Calculated properties

Crystal  Symmetry  Case  experiment  Functional  Remark  Result
Sn2GeSe3  Cm  -  -  HSE03  -  volume 26 Å³/atom
Hf2TiN2 (hafnium titanium nitride)  R-3m, No. 166  -  -  PBEsol  -  resistivity at 300 K 73 μΩ cm
intermetallic AuCu  Pmma, No. 51  -  -  HSE12s  -  density of states within about 0.4 eV of the Fermi level 0.252 states/eV per atom
intermetallic IrPd3  I4/mmm, No. 139  -  -  PET-MAD-S 1.6 (machine-learned potential)  -  volume 15 Å³/atom
ZrPtSe2Te2  Cm, No. 8  -  -  HSE06+D3(BJ)  -  density of states within about 0.4 eV of the Fermi level 0.162 states/eV per atom
intermetallic Ti2Nb2Ru  R-3m, No. 166  -  -  LDA  -  volume 15 Å³/atom
KCu3S2 (potassium copper sulfide)  P-3m1, No. 164  -  -  PBEsol  -  bulk modulus 20 GPa
ZrV5C6 (zirconium vanadium carbide)  P4/mmm, No. 123  on the lattice of ZrTi5C6  -  PBEsol  -  density of states within about 0.4 eV of the Fermi level 0.647 states/eV per atom
gamma titanium monoaluminide  -  -1% uniaxial strain along [001]  -  HSE06  without LO-TO splitting  highest zone-center phonon 305 cm-1
MnSTe  F-43m, No. 216  -  -  PET-OMat-S (machine-learned potential)  -  longitudinal speed of sound in a polycrystal 3.932 km/s; transverse speed of sound in a polycrystal 2.252 km/s; elastic Debye temperature 277.4 K
cubic boron nitride  -  +2% uniaxial strain along [001]  unstrained BN (zinc blende, F-43m): highest zone-centre phonon = 1055 cm⁻¹ (UV Raman)  r2SCAN  without LO-TO splitting  highest zone-center phonon 1031 cm-1
LaLuTa2O8 (lanthanum lutetium tantalum oxide)  C2, No. 5  -  -  PBE0-1/3  -  volume 13 Å³/atom